Calculated properties

| compound | symmetry | system | functional | remark | result | measured |
|---|---|---|---|---|---|---|
| Ba1 Br1 H1 O1 | P6₃mc | - | hybrid DFT (HSE06) | - | calculated Eg (direct) 5.859 eV; reciprocal of the direction-averaged inverse hole effective mass 2.020 m₀ | - |
| magnesium beryllium selenide MgBe₃Se₄ | P4̄3m | +1.5% biaxial strain in the (001) plane | DFT (r2SCAN) | - | calculated Eg (direct) 3.099 eV | - |
| O2 S1 | Aea2 | at 0.5 GPa | GW (G0W0@r2SCAN) | - | calculated Eg (direct) 7.412 eV | - |
| ordered Al₂Zr₀.₅Ti₀.₅O₅ | Amm2 | - | MVS | - | calculated Eg (direct) 3.808 eV | - |
| Cd6 S2 Se1 Te3 | P3m1 | -2.4% biaxial strain in the (10-10) plane | hybrid DFT (HSE06) | - | calculated Eg (direct) 0.842 eV; E_strain 8.651 meV/atom; mean biaxial stress (tension positive) -1.735 GPa | - |
| Sn2PtS3Se3 | P3m1 | +0.8% biaxial strain in the (0001) plane | HSE06+D3 | - | calculated Eg (direct) 1.956 eV; E_strain 1.493 meV/atom; mean biaxial stress (tension positive) 1.300 GPa | - |
| cesium aluminum telluride CsAlTe₂ | Ama2 | - | hybrid DFT (HSE06) | - | calculated Eg (direct) 3.075 eV | - |
| gold chloride AuCl₃ | P2₁/c | +4.5% shear strain between [001] and [010] | PBEsol+D3(BJ) | - | calculated Eg (direct) 1.023 eV | - |
| tungsten chloride WCl₆ | R3̄ | +4.5% shear strain between [1-100] and [11-20] | N12-SX | - | calculated Eg (direct) 2.941 eV | - |
| lead tin sulfide PbSnS₂ | Amm2 | - | DFT (r2SCAN) | doubtful: the k-points may have missed a band edge, or a crossing of bands | calculated Eg (direct) 1.441 eV | - |
| C16H6N4O4 | P21 | - | PBE0 | - | calculated Eg (direct) 2.792 eV | - |
| C14H4S12 | P-1 | - | r2SCAN+D4 | - | calculated Eg (direct) 1.389 eV | - |
| ordered Sn₀.₅Ge₀.₅O | Pc | - | mBJ | - | calculated Eg (direct) 2.612 eV | - |
| C₁₀H₁₈Br₂N₄S₂Sn | P1̄ | at 1 GPa | DD-PBE0 | - | calculated Eg (direct) 5.614 eV | - |
| yttrium aluminum oxide Y₃AlO₆ | R3 | - | HSE06@PBE | - | calculated Eg (direct) 6.481 eV | - |
| scandium lithium silver sulfide Sc₂LiAgS₄ | Ima2 | on the lattice of Sc2LiAgSe4 | r2SCANh | - | calculated Eg (direct) 2.015 eV | - |
| Hg1 Pb5 Se3 Te3 | P3m1 | - | CAM-B3LYP | - | calculated Eg (direct) 3.147 eV | - |
| Ca1 F1 O1 | C2/m | +3.6% biaxial strain in the (001) plane, other dimensions held | DFT-PBEsol | - | calculated Eg (direct) 3.910 eV | - |
| platinum lead hydride PtPbH₆ | R3̄m | - | hybrid DFT (HSE06) | - | calculated Eg (direct) 3.871 eV | - |
| strontium hafnium platinum oxide Sr₂HfPtO₆ | Fm3̄m | at 2.5 GPa | DFT-PBEsol | - | calculated Eg (direct) 2.049 eV | - |
| As1 Bi1 Sb2 Sn2 Zn2 | P1 | +1.2% uniaxial strain along [001] | DFT (r2SCAN) | doubtful: the gap is so narrow that the bands may be crossed or inverted | calculated Eg (direct) 0.074 eV | - |
| 6H-ZnS | P6₃mc | +2% biaxial strain in the (10-10) plane, other dimensions held | hybrid DFT (HSE06) | - | calculated Eg (direct) 3.079 eV; E_strain 7.331 meV/atom; mean biaxial stress (tension positive) 3.304 GPa | unstrained ZnS (6H, P63mc): band gap = 3.84 eV |
| Ge2 O7 Sc1 Y1 | C2 | - | DFT (LDA) | - | calculated Eg (direct) 4.024 eV | - |
| C1 O2 | Pbcn | - | DD-RSH-CAM | - | calculated Eg (direct) 12.40 eV | - |
| sodium lanthanum titanium oxide NaLaTi₂O₆ | P4/mmm | +1.6% uniaxial strain along [110], other dimensions held | revTPSS | - | calculated Eg (direct) 2.205 eV | - |
| C₅₆H₆₂Si₂ | P1̄ | - | HSE06+D3(BJ) | - | calculated Eg (direct) 1.869 eV | - |
| aluminum tin oxide Al₂Sn₂O₇ | C2/c | on the lattice of Al2Ge2O7 | sX-LDA | - | calculated Eg (direct) 3.682 eV | - |
| Hg1 Li2 S2 Se2 Si1 | Fmm2 | - | QSGW | - | calculated Eg (direct) 3.342 eV | - |
| Cu1 F1 Se1 Sr1 | P4/nmm | +1.5% biaxial strain in the (001) plane, other dimensions held | RS-DDH | - | calculated Eg (direct) 2.446 eV; median optical excitation energy 7.042 eV | Cu1 F1 Se1 Sr1 (P4/nmm): optical gap = 2.8 eV (at an unstated temperature, by optical transmission, on a film) |
| NaIn3P2Te2 | P-4m2 | - | WC | - | calculated Eg (direct) 0.402 eV | - |
| F1 Te1 Y1 | P6₃/mmc | +3.6% uniaxial strain along [11-20] | TPSSh | - | calculated Eg (direct) 1.686 eV | - |
| Cu2 S1 Se3 Sn1 Zn1 | P1 | - | r2SCAN0 | - | calculated Eg (direct) 1.790 eV | Cu2ZnSn(S0.25Se0.75)4 (alloy, kesterite, I-4): optical gap = 1.1 eV (film, solar cell absorber, S/(S+Se) ratio by EDS, external quantum efficiency) |